Simulation summary

r2SCAN+rVV10 gives Cs<sub>3</sub>LiMgSe<sub>2</sub>I<sub>2</sub> (I-4m2) a calculated bandgap energy of 3.7 eV.

DD-RSH-CAM gives AlVO<sub>4</sub> (P-1) a calculated bandgap energy of 6.6 eV.

r2SCAN meta-GGA predicts that SrInSn4 (Immm) has a degree of current spin polarization (negative when minority-spin dominated) of 0.00 %, a minimum plasma energy ħω_p over all directions of 3.28 eV, a free-carrier plasma frequency along the direction where it is highest of 5.68 eV, a ρ × λ of 19.6 10⁻¹⁶ Ω m², a ρλ along the best axis of 14.2 10⁻¹⁶ Ω m² and a resistivity times electron mean free path along the axis where the product is largest of 38.0 10⁻¹⁶ Ω m².

MS2 predicts that Y2AgBiAl2Ti2O12 (P1) has a total magnetic moment per atom of 0.0 Bohr magnetons per atom.

r2SCAN+rVV10 predicts that Cs<sub>2</sub>Te<sub>2</sub> (Pbam) has a density of 4.94 g/cm3, an energy relative to competing phases of -43 meV per atom and a cohesive energy of 2.74 eV per atom.

vdW-DF3-opt2 gives Cs<sub>2</sub>LaS<sub>2</sub> (R-3m) a density of 3.81 g/cm3, an energy relative to competing phases of 32 meV per atom and a total DOS at the Fermi energy of 0.51 per eV per atom.

r2SCAN meta-GGA predicts that GaGe<sub>8</sub>As(011) (Imm2) (remark: may be polar) has a surface formation energy of 1.1 J m⁻².

r2SCAN with the gap of HSE06, with independent particles gives SrCaSbI (R3m) a k<sub>film</sub>(193 nm) of 1.46 and an index of refraction of the film at 193 nm of 1.73.

Experiment gives As4S3 (dimorphite, Pnma) a density of 3.58 g/cm³. r2SCAN+rVV10 gives As<sub>4</sub>S<sub>3</sub> (R3m) a density of 3.63 g/cm3, an energy relative to competing phases of 15 meV per atom and a cohesive energy of 3.19 eV per atom.

linear response in r2SCAN predicts that TiVC<sub>2</sub> (I4<sub>1</sub>/amd) (spin-orbit: if heavy) has a r2SCAN electron-phonon coupling constant λ including any spin-orbit correction of 0.56.

r2SCAN meta-GGA predicts that Hf<sub>2</sub>N<sub>2</sub>Te(0001) (P-3m1) has a workfunction of 5.0 eV.

r2SCAN meta-GGA predicts that Cd<sub>3</sub>Sb<sub>2</sub>O<sub>8</sub> (P-1) has an E<sub>form</sub> of -1.4 eV per atom.

r2SCAN meta-GGA gives the (001) surface of Ca2Y4Zn3 (I4/mmm) a surface formation energy of 0.5 J m⁻².

G0W0 with spin-orbit coupling gives Zn4InPTe4 (R3m) a calculated bandgap energy of 1.4 eV.

r2SCAN meta-GGA predicts that Ga<sub>4</sub>SnSb<sub>3</sub> (I-42m) has a density of 5.48 g/cm3, an energy relative to competing phases of 48 meV per atom, a cohesive energy of 2.91 eV per atom and a total DOS at the Fermi energy of 0.33 per eV per atom.

r2SCAN+rVV10 gives Ho<sub>2</sub>Te<sub>3</sub> (Fddd) (remark: 4f moments left out) a total magnetic moment per atom of 0.0 Bohr magnetons per atom.

When K2O (Fm-3m) is measured, the volume is 22.22 Å³/atom (diffraction). HSE06+D3 gives K<sub>2</sub>O (P-3m1) an average volume per atom of 22 Å^3/atom.

r2SCAN+rVV10 gives MgCN<sub>2</sub> (R-3m) a calculated bandgap energy of 4.2 eV.

r2SCAN+rVV10 gives Bi<sub>8</sub>Te (Pnma) an E<sub>form</sub> of 0.0 eV per atom.

r2SCAN meta-GGA predicts that CoBO<sub>3</sub> (Pbca) has a B<sub>0</sub> of 270 GPa.

HSE06+D3 predicts that Ge<sub>3</sub>TeSe<sub>2</sub> (P3m1) has an E<sub>form</sub> of -0.2 eV per atom.

r2SCAN+rVV10 gives MoNS (R-3m) an E<sub>form</sub> of -0.7 eV per atom.

r2SCAN meta-GGA gives GeTc2O6 (P-31m) an E<sub>form</sub> of -1.7 eV per atom.

r2SCAN+rVV10 gives Sr(NH<sub>3</sub>)<sub>2</sub>Te (C2/c) a modulus of rigidity (G) of 9 GPa and an elastic modulus of 23 GPa.